First-principles data

| Formula | Space group | Case | Method | Remark | Result | experiment |
|---|---|---|---|---|---|---|
| Hg2Mg3Se5 | R3m | - | DFT-HSE06 | doubtful: it includes the strain energy of another functional's geometry | energy of formation -0.97 eV/atom | - |
| SiO2 | Ia-3d, no. 230 | -1.5% biaxial strain in the (111) plane | non-SCC DFTB (tight binding) | - | energy relative to the unstrained cell 2.949 meV/atom; mean in-plane stress, positive in tension -1.824 GPa | - |
| BeNi2Si | P4/mmm | - | DFT-r2SCAN | - | energy of formation -0.43 eV/atom | - |
| K2Al2O2TeS | Pmm2, no. 25 | - | SevenNet-0 (machine-learned potential) | - | energy of formation -1.52 eV/atom | - |
| NbVRu4Zn2 | P4/mmm, no. 123 | - | optPBE-vdW | - | density of states within about 0.2 eV of the Fermi level 0.641 states/eV per atom | - |
| NiCo5Ge3 | P6_3/mcm, no. 193 | - | PET-OMat-S (machine-learned potential) | - | volume 11.6 Å³/atom | - |
| BaMgSi | P6_3/mmc, no. 194 | - | DFT-PBEsol | - | volume 29.0 Å³/atom | BaMgSi (P4/nmm): volume 27.88 Å³/atom (diffraction) |
| InGaAl5N7 | R3m | - | mTASK | - | calculated band gap 2.38 eV | - |
| NiSi | Pmmn, no. 59 | +1.8% shear strain between [010] and [100] | HSEsol | - | calculated band gap 0.00 eV | unstrained NiSi (Pnma): band gap 0 eV (a metal, no gap) |
| Gd3FeIn | Pm-3m, no. 221 | - | DFT-PBEsol | - | density 8.294 g/cm³; mean distance to the nearest neighbour 2.733 Å; lattice constant a 5.048 Å; mean distance from the Gd site to its 2 nearest neighbours 2.524 Å | - |
| ordered Zr0.5Ti0.5GeO4 | I-4, no. 82 | - | mBJ | doubtful | hole mass (harmonic mean over directions) 1.528 m_e | - |
| InGaAlSb3 | Cm, no. 8 | +3% uniaxial strain along [001] | SevenNet-0 (machine-learned potential) | - | volume 32.5 Å³/atom | - |